Simulation summary

RbCoGe2O6 [P6_3/mcm], spin polarization neglected; r2SCAN+rVV10; density 4.59 g/cm³; cohesive energy 4.94 eV/atom
chalcopyrite MgSiAs2 [I-42d]; HSE06; calculated least direct gap 1.78 eV; vs expt.: band gap = 1.83 eV